Computed values

Ni3Sn4 in C2/m, +3.6% shear strain between [010] and [100] by PET-OMat-S (machine-learned potential) → energy relative to the unstrained cell 3.100 meV/atom, shear stress 1.519 GPa
In1 Mg7 in P-6m2 by r2SCAN meta-GGA → formation energy 0.0 eV per atom
Cl6 Cs1 Sn1 Y1 in P312, ε_biax = -0.75% in the (0001) plane by r2SCAN meta-GGA → volume 38 Å³ per atom
Al1 As1 Ga4 P4 in Imm2, ε_biax = +0.8% in the (010) plane by GGA-PBEsol → energy relative to the unstrained cell 1.439 meV/atom, mean in-plane stress, positive in tension 1.384 GPa
Ir3 Rh1 Sb4 Ti4 in P-43m by PET-OMAD-S (machine-learned potential) → bulk modulus 154 GPa
Nb1 Rh1 in P4/mmm by vdW-DF-cx → lowest optical phonon at the zone centre (negative if imaginary) 163.6 cm⁻¹
Ge1 Pb1 Te4 in I422 by AM05 (remark: doubtful: the cell and its end members may not have kept one structure) → energy of mixing from PbTe2 and GeTe2 in the I4/mcm structure 31.73 meV/atom
Cu2 Se2 Sr1 in P-3m1 by GAM (remark: without LO-TO splitting) → highest zone-center phonon frequency 169 cm⁻¹
In2 S1 in P-3m1 by MACE-MPA-0 (machine-learned potential) → formation energy -0.3 eV per atom
Ag2 Cu2 Se4 Ti1 in I-42m by MACE-MPA-0 (machine-learned potential) → shear modulus (Hill average) 16.26 GPa, Young's modulus (Hill average) 43.81 GPa, elastic constant C11 69.28 GPa, elastic constant C12 33.86 GPa, elastic constant C13 37.94 GPa, elastic constant C33 72.65 GPa
InAl4As2Sb3 in Cm, -1% uniaxial strain along [010] by r2SCAN meta-GGA → energy relative to the unstrained cell 0.776 meV/atom, uniaxial stress, positive in tension -0.907 GPa
Ge5 S2 Te3 in Cm by PET-OMat-S (machine-learned potential) → shear modulus (Hill average) 18.55 GPa, Young's modulus (Hill average) 46.38 GPa, Poisson's ratio (Hill average) 0.250, longitudinal speed of sound in a polycrystal 3.260 km/s, transverse speed of sound in a polycrystal 1.882 km/s, elastic Debye temperature 210.8 K
Al3 Ga3 In1 P4 Sb3 in Cm, ε_biax = -3% in the (001) plane by SevenNet-0+D3(BJ) (machine-learned potential) → energy relative to the unstrained cell 11.75 meV/atom, mean in-plane stress, positive in tension -2.637 GPa
Au1 Bi1 O1 Se1 in Cmme by HSE06 hybrid DFT → volume 20 Å³ per atom
Cs1 H1 Se1 in P2_1/m by SG4 → volume 33 Å³ per atom
AlGaN2 in P3m1, 1 + 1 superlattice by r2SCAN meta-GGA → volume 11 Å³ per atom
Cu4 Sb1 in I4/m by SOGGA → density of states within about 0.2 eV of the Fermi level 0.288 states/eV per atom
S2 Se2 Sn1 Zr1 in P-3m1 by HSE06 hybrid DFT → theoretical smallest direct gap 1.624 eV, hole mass (harmonic mean over directions) 0.281 m_e
chalcopyrite ZnSnP2 in I-42d by PET-OMAD-S (machine-learned potential) → mean lattice thermal conductivity at 300 K 36.50 W/(m K), lattice thermal conductivity across the c axis at 300 K 36.17 W/(m K), lattice thermal conductivity along the c axis at 300 K 37.16 W/(m K), mean lattice thermal conductivity at 300 K with a single isotope of each element 41.93 W/(m K) [experiment: thermal conductivity 4.2 W/(m K) (polycrystal, 300 K, flash thermal diffusivity)]
Mg1 Pb2 S5 Sn2 in R3m by HSE06 hybrid DFT → volume 24 Å³ per atom
As2 Ni1 Sr1 V1 in I-4m2 by MACE-MPA-0 (machine-learned potential) → bulk modulus 60 GPa
Cu4 Hg1 in I4/m, +2% [110] uniaxial strain by r2SCAN meta-GGA → lattice constant c 3.644 Å, density 11.30 g/cm³, mean distance to the nearest neighbour 2.573 Å, shortest distance from Cu to its first shell of neighbours 2.546 Å, longest distance from Cu to its first shell of neighbours 2.848 Å, mean transverse strain -0.789 %
Hg2 Mg1 S4 Zn1 in I-42m by HSE06 hybrid DFT → lattice constant a 5.740 Å, lattice constant c 11.41 Å, density 5.469 g/cm³, mean distance to the nearest neighbour 2.423 Å, mean distance from S to its 4 nearest neighbours 2.483 Å
DyAlO3 in R-3c by HSE06 hybrid DFT → largest spin moment on one atom 4.932 μB [experiment: DyAlO3 (Pnma): ordered moment 8.2 μB (for Dy, 1.5 K)]
In3 Ti1 in I4/mmm by revTPSS → theoretical band gap 0.0 eV
LaCuO2 in P63/mmc by r²SCAN+D3(BJ)-ATM → formation energy -2.5 eV per atom
MgTaPt2 in Pmm2 by GGA-PBEsol (remark: without LO-TO splitting) → highest zone-center phonon frequency 287 cm⁻¹
SrSnP in P4/nmm by r2SCAN meta-GGA → volume 29 Å³ per atom
Al1 Ru2 Sn1 in P4/mmm by rMS-RPBEl → density of states within about 0.4 eV of the Fermi level 0.475 states/eV per atom
Au1 Cu1 O4 Pb2 in P4/mmm by HSE06 hybrid DFT → lowest optical phonon at the zone centre (negative if imaginary) -85.30 cm⁻¹
Cd3 S2 Se2 Zn1 in R3m by r²SCAN+rVV10 → formation energy -0.7 eV per atom
Na2Li4AsSb in Pmm2 by TASK → mean electron effective mass 0.80 electron masses